Simulation summary

the Nb-W-Al compound NbWAl6 (Cmmm, No. 65) was studied in MACE-MPA-0 (machine-learned potential), where its volume equals 15 Å³ per atom. Within MACE-MPA-0 (machine-learned potential), tin germanide (SnGe) (Imm2, No. 44) (-2% strain applied along the [010] axis) is found to have a volume of 29 Å³ per atom. When P (Cmce) is measured, the volume is 19.03 Å³/atom (293 K, diffraction). P (phosphorus) (Cmce, No. 64) was studied in PBE+D3(BJ), where its volume equals 18 Å³ per atom. Measurements on MnSnO3 (R-3) find a volume of 12.02 Å³/atom (diffraction). Within PET-OMat-S (machine-learned potential), ilmenite-type manganese metastannate is found to have a volume of 13 Å³ per atom. Within PBEsol, the Ta-Ti-Ru-Co compound TaTiRu3Co3 (P4mm, No. 99) (biaxial ε_∥ = -1%, (001) plane) is found to have a volume of 13 Å³ per atom. Pb11Bi (Pmm2) (+0.8% uniaxial strain along [001]) was studied in PET-MAD-S 1.6 (machine-learned potential), where its volume equals 31 Å³ per atom. Ta2Nb2CN3 (I4/mmm, No. 139) was studied in CHGNet 0.3.0 (machine-learned potential), where its volume equals 11 Å³ per atom. As measured, LuAu (Pm-3m) has a volume of 21.35 Å³/atom (diffraction). Within PBEsol, B2 LuAu is found to have a volume of 21 Å³ per atom. zirconium hafnium oxide (Zr3HfO8) (P-4m2, No. 115) (biaxial ε_∥ = +0.75%, (001) plane) was studied in PBEsol, where its volume equals 11 Å³ per atom. In the lab, BaNbO3 (Pm-3m) shows a volume of 13.18 Å³/atom (diffraction). Within r2SCAN, cubic perovskite BaNbO3 (Pm-3m) is found to have a volume of 14 Å³ per atom. When unstrained Nb2O5 (C2/c) is measured, the volume is 11.91 Å³/atom (diffraction). Nb2O5 (niobium pentoxide) (Pmmn, No. 59) (biaxial ε_∥ = +1.2%, (001) plane) was studied in PBE, where its volume equals 15 Å³ per atom. When unstrained ZnSe (P63mc) is measured, the volume is 22.39 Å³/atom (diffraction). wurtzite zinc selenide (+1.6% strain applied along the [0001] axis) was studied in MACE-MPA-0 (machine-learned potential), where its volume equals 24 Å³ per atom. Within r2SCAN, gallium aluminum nitride (Ga3AlN4) (Amm2, No. 38) (+1% strain applied along the [010] axis) is found to have a volume of 11 Å³ per atom. the Ru-Ni compound Ru2Ni (C2/m, No. 12) (biaxial ε_∥ = -1%, (001) plane) was studied in MACE-MPA-0 (machine-learned potential), where its volume equals 13 Å³ per atom. Within PBE+U, manganese zinc titanium oxide (MnZnTiO4) (P4_122, No. 91) is found to have a volume of 12 Å³ per atom. Si3C2Ge (Cm, No. 8) was studied in rSCAN, where its volume equals 13 Å³ per atom.